Calculated properties

* AcLaS2Se2Tl2 (P2/m, No. 10), +2.25% shear deformation between [010] and [100]: HSE12 theoretical smallest direct gap 2.928 eV
* N2PRb (Fd-3m, No. 227): HSE06 theoretical smallest direct gap 4.426 eV
* Li2ScSe4Y (P2/m, No. 10): HSE06 theoretical smallest direct gap 2.272 eV
* Sr2CN2BrI (Cm): TASK theoretical smallest direct gap 6.304 eV
* InSb, +2% axial strain along [110] at fixed cross-section: HISS theoretical smallest direct gap 0.563 eV, energy relative to the unstrained cell 4.218 meV/atom, uniaxial stress, positive in tension 2.085 GPa; vs lab value: unstrained InSb (zincblende, F-43m): band gap 0.18 eV (298 K)
* CsS2Sb (R-3m, No. 166): rSCAN theoretical smallest direct gap 1.502 eV
* Pb3Sn2CdTe6 (C2/m): r2SCAN theoretical smallest direct gap 0.813 eV
* Be5Se2Te3 (I-4m2): DD-PBE0+SOC theoretical smallest direct gap 2.574 eV
* BiClSe (P3m1, No. 156): HSE03 theoretical smallest direct gap 1.893 eV
* Bi2GeO5 (Cmc2_1, No. 36), (001)-plane biaxial strain: +1%: HISS theoretical smallest direct gap 4.499 eV; vs lab value: Bi2GeO5 (orthorhombic, Cmc21): optical gap 3.35 eV (powder, nanostructure, from absorption edge near 370 nm, nanosheet microflowers, UV-vis diffuse reflectance)
* MgSSeZn (Pmm2, No. 25), (001) in-plane biaxial strain of +2%, no out-of-plane cell relaxation: PBEsol+D3(BJ) theoretical smallest direct gap 1.791 eV
* KNO2 (Amm2): HSEsol theoretical smallest direct gap 4.147 eV, hole mass (harmonic mean over directions) 3.142 m_e
* AsGaNa (C2/m, No. 12), (001)-plane biaxial strain: -3%: B3LYP theoretical smallest direct gap 1.467 eV, energy relative to the unstrained cell 10.33 meV/atom, mean in-plane stress, positive in tension -2.378 GPa
* C3Si2Zr (Pmm2, No. 25): HSE03 theoretical smallest direct gap 1.372 eV
* Al4AsB2P5 (P3m1, No. 156): HSE06 theoretical smallest direct gap 1.418 eV
* ZnGa2SiAs4 (I-42m), +2% biaxial strain in the (100) plane: HISS theoretical smallest direct gap 1.887 eV, energy relative to the unstrained cell 7.344 meV/atom, mean in-plane stress, positive in tension 2.624 GPa
* YRhF6 (R-3): DSH theoretical smallest direct gap 8.581 eV
* BaPbSe2 (R-3m, No. 166): mBJ theoretical smallest direct gap 2.353 eV
* O4WZn (I4_1/a, No. 88): HSE06 theoretical smallest direct gap 4.005 eV
* TeO3 (R-3c), -3% biaxial strain in the (11-20) plane: r2SCAN theoretical smallest direct gap 2.430 eV
* As2B5N2P (R3m, No. 160): HSE06 (remark: doubtful) theoretical smallest direct gap 0.663 eV
* CuPS3 (P4_2/mnm, No. 136), P = 4 GPa: DD-RSH-CAM theoretical smallest direct gap 2.715 eV; vs lab value: CuPS3 (P42/mnm) at ambient pressure: band gap 2.2 eV (298 K, UV-vis diffuse reflectance)
* As4CdGa2Pb (I-42m, No. 121): LAK (remark: doubtful: the gap is so narrow that the bands may be crossed or inverted) theoretical smallest direct gap 0.019 eV
* In2O3 (C2/m, No. 12): LDA (VWN) theoretical smallest direct gap 0.677 eV; vs lab value: In2O3 (Ia-3): band gap 2.89 eV